Simulation summary

## Zn3In2Te6 (P3m1, #156)
PBEsol0 results
calculated max. energy gap near E_F: 0.635 eV
calculated HOMO-LUMO gap: 0.635 eV

## MgScSe2I (I-4m2, #119), neutral I monovacancy, simulation box of 25 atoms
PBE results
calculated max. energy gap near E_F: 1.729 eV
calculated HOMO-LUMO gap: 0.000 eV

## Ga2AlAs3 (Cm, #8)
PBE results
calculated max. energy gap near E_F: 0.667 eV
calculated HOMO-LUMO gap: 0.667 eV

## ZrO2 (C2/m, #12)
mBJ results
calculated max. energy gap near E_F: 5.142 eV
calculated HOMO-LUMO gap: 5.142 eV
expt.: ZrO2 (P21/c): band gap = 5.5 eV

## Bi2Te3 (R-3m, #166), neutral Bi monovacancy, 35-atom supercell at +1% (0001) epitaxial strain
PBE+D3(BJ) results
calculated max. energy gap near E_F: 0.461 eV
calculated HOMO-LUMO gap: 0.000 eV
expt.: undoped Bi2Te3 (tellurobismuthite, R-3m): band gap = 0.15 eV

## TiSiC2 (P3m1, #156), neutral C-on-Si antisite defect (site 2 of 2), simulation box of 32 atoms
WC results
calculated max. energy gap near E_F: 0.837 eV
calculated HOMO-LUMO gap: 0.837 eV

## SnSi4C5 (R3m), Sb substituting for Si (site 4 of 4), 1 in 28
GFN1-xTB (tight binding) results
calculated max. energy gap near E_F: 1.736 eV
calculated HOMO-LUMO gap: 0.000 eV

## Mg3Cd3S5Se (P3m1), neutral S vacancy (site 3 of 5), 36-atom cell
HSE06@PBE results
calculated max. energy gap near E_F: 1.548 eV
calculated HOMO-LUMO gap: 1.548 eV

## ZrSSe (P3m1)
HSE06 results
calculated max. energy gap near E_F: 0.911 eV
calculated HOMO-LUMO gap: 0.911 eV
expt.: ZrSSe (alloy, P-3m1): band gap = 1.32 eV (optical absorption)

## AuAlV2O7 (C2, #5), vanadium-site Zr, substituted fraction x = 1/6
revPBE results
calculated max. energy gap near E_F: 0.961 eV
calculated HOMO-LUMO gap: 0.395 eV

## Tl3SbTe3 (R3m)
r2SCAN results
calculated max. energy gap near E_F: 0.841 eV
calculated HOMO-LUMO gap: 0.841 eV

## ordered Hf0.25Ti0.75O2 (Pm, #6), neutral O monovacancy (site 5 of 8), simulation box of 24 atoms
GFN1-xTB (tight binding) results
remark: doubtful: it relaxed to a cell whose proportions differ from the given one's by over 8%
calculated max. energy gap near E_F: 1.318 eV
calculated HOMO-LUMO gap: 0.638 eV

## Ge2CO2 (I-4m2), F substituting for O, under -0.5% of biaxial strain in the (001) plane (on the ordered crystal's own axes), 1 in 10
PBE+D3(BJ) results
calculated max. energy gap near E_F: 1.186 eV
calculated HOMO-LUMO gap: 0.000 eV

## ordered Ga0.2Al0.8P (Imm2, #44), neutral Ga self-interstitial, simulation box of 30 atoms
LDA results
calculated max. energy gap near E_F: 0.752 eV
calculated HOMO-LUMO gap: 0.000 eV

## In2PAs (Pmn21)
HSE06 results
calculated max. energy gap near E_F: 0.969 eV
calculated HOMO-LUMO gap: 0.969 eV

## Al3As2Sb (Imm2, #44)
PBE0@PBE results
calculated max. energy gap near E_F: 2.284 eV
calculated HOMO-LUMO gap: 2.284 eV

## MgCr2O4 (I41/amd)
PBEsol results
calculated max. energy gap near E_F: 1.327 eV
calculated HOMO-LUMO gap: 1.327 eV
expt.: MgCr2O4 (Fd-3m): band gap = 3.47 eV (nanostructure, UV-vis absorbance)

## cubic Li3Bi
LDA results
calculated max. energy gap near E_F: 0.424 eV
calculated HOMO-LUMO gap: 0.424 eV
expt.: band gap = 0.7 eV (thermal gap)

## ScGa3Al2N6 (P3m1, #156)
HSEsol results
calculated max. energy gap near E_F: 3.864 eV
calculated HOMO-LUMO gap: 3.864 eV

## zinc-blende Si0.5Ge0.5, Ge-site C, 3.7% C-doped
r2SCAN results
calculated max. energy gap near E_F: 0.295 eV
calculated HOMO-LUMO gap: 0.295 eV
expt.: Si0.5Ge0.5 (alloy, amorphous): optical gap = 1.45 eV (film, hydrogenated a-Si,Ge:H, about 50 at.% Ge, glow discharge, Tauc plot)

## Pb2Si3C5 (C2, #5), neutral C monovacancy (site 2 of 3), simulation box of 30 atoms
HSE06@PBE results
calculated max. energy gap near E_F: 1.012 eV
calculated HOMO-LUMO gap: 0.479 eV

## ordered In0.5Ga0.5S, Ga-site Ge in a sheet, 25% Ge-doped
WC results
calculated max. energy gap near E_F: 0.756 eV
calculated HOMO-LUMO gap: 0.000 eV

## MgCd5Se5Te (Cm, #8)
PBEsol results
calculated max. energy gap near E_F: 0.557 eV
calculated HOMO-LUMO gap: 0.557 eV

## rock-salt CaSe (Fm-3m), P substituting for Se, 1 in 16
LDA results
remark: doubtful: the moment doesn't fit the electron count, so bands are partly filled on this k-mesh
calculated max. energy gap near E_F: 1.871 eV
calculated HOMO-LUMO gap: 0.000 eV
expt.: undoped CaSe (Fm-3m): band gap = 3.85 eV

## ordered Zr0.5Hf0.5O2 (I-4m2, #119), Hf-site Bi, substituted fraction x = 1/5
PBEsol results
calculated max. energy gap near E_F: 2.430 eV
calculated HOMO-LUMO gap: 0.191 eV

## ordered Cd0.25Zn0.75O (Amm2, #38)
LAK results
calculated max. energy gap near E_F: 0.903 eV
calculated HOMO-LUMO gap: 0.903 eV
expt.: Cd0.25Zn0.75O (alloy, P63mc): band gap = 2.46 eV (film, near-band-edge luminescence)

## wurtzite GaP
LDA results
calculated max. energy gap near E_F: 1.165 eV
calculated HOMO-LUMO gap: 1.165 eV
expt.: GaP (P63mc): band gap = 2.19 eV (nanostructure, film, 10 K, photoluminescence excitation)

## ordered Mg0.5Cd0.5S (P3m1, #156), neutral Mg monovacancy, simulation box of 36 atoms
HSEsol results
calculated max. energy gap near E_F: 2.414 eV
total magnetic moment per cell: 2 Bohr magnetons
maximum local spin moment: 0.264 Bohr magnetons

## BiSbTe3, Bi-site In in a sheet, substituted fraction x = 1/4
r2SCAN results
remark: doubtful
calculated max. energy gap near E_F: 0.700 eV

## ordered Mg0.5Zn0.5O (Amm2, #38)
HSE06@PBE results
calculated max. energy gap near E_F: 3.477 eV
calculated HOMO-LUMO gap: 3.477 eV
expt.: Mg0.5Zn0.5O (alloy): band gap = 4.5 eV (film, metastable solid solution)

## Hf3ZrS8 (P-3m1)
r2SCAN results
calculated max. energy gap near E_F: 1.154 eV
calculated HOMO-LUMO gap: 1.154 eV

## ordered Hf0.5Zr0.5GeO4 (I-4, #82)
PBEsol results
calculated max. energy gap near E_F: 3.834 eV
calculated HOMO-LUMO gap: 3.834 eV